First-principles data

Compound  Space group  Case  Method  Calculated band gap E_g [eV]  measured
cubic BaZrO3  Pm-3m  -  MS2  3.39  band gap 4.8 eV (cubic perovskite, powder, UV-visible spectroscopy)
V2InC  P6_3/mmc  +1.5% biaxial strain in the (0001) plane  DFT-r2SCAN  0.00  -
Ge3Sn2SiN8  Pm  +2% uniaxial strain along [100]  HSE06@PBE  2.72  -
Pu2C3-type lutetium sesquicarbide  -  -  DFT-r2SCAN  0.00  band gap 0 eV (Pu2C3 type, a metal, no gap)